Compound & Space group & Case & Method & Remark & Result & observed \\
\hline
CrRu$_2$Pb & R$\bar{3}$m, #166 & same cell size and shape as CrRu$_2$Sn & GGA-PBEsol & - & density of states within about 0.4 eV of the Fermi energy 0.518 states/eV per atom; maximum phonon frequency at Γ (simulation cell) 235.3 cm^-1; maximum site-projected spin moment 2.349 μB & - \\
Pd$_6$CuAu$_2$Zn$_3$ & Cmmm, #65 & at a pressure of 10 GPa & vdW-DF2 & - & volume per atom 15.5 Å³/atom & - \\
Hg$_2$Mg$_2$Se$_3$Te & P$\bar{4}$m2, #115 & - & B1WC & - & calculated band gap 1.03 eV & - \\
LaCoNiAs$_2$ & I$\bar{4}$m2, #119 & - & HSE06 hybrid DFT & doubtful & volume per atom 17.7 Å³/atom & - \\
CuGaSTe & P-3m1 & - & DFT-LDA & - & lowest Γ-point phonon frequency excluding acoustic modes (imaginary reported as negative) 12.66 cm^-1 & - \\
Y3NbRu4 & P4/mmm & - & DFT-LDA & doubtful & density of states within about 0.2 eV of the Fermi energy 0.436 states/eV per atom & - \\
ScAl$_4$N$_5$ & I$\bar{4}$m2, #119 & uniaxial [100] strain of -1.5% & PET-MAD-S 1.6+D3(BJ) (machine-learned potential) & - & volume per atom 11.0 Å³/atom & - \\
scheelite-type YVO$_4$ & - & - & GGA-PBEsol & - & calculated band gap 2.75 eV & YVO4 (zircon, I41/amd): band gap 3.8 eV (single crystal, optical absorption and reflectance) \\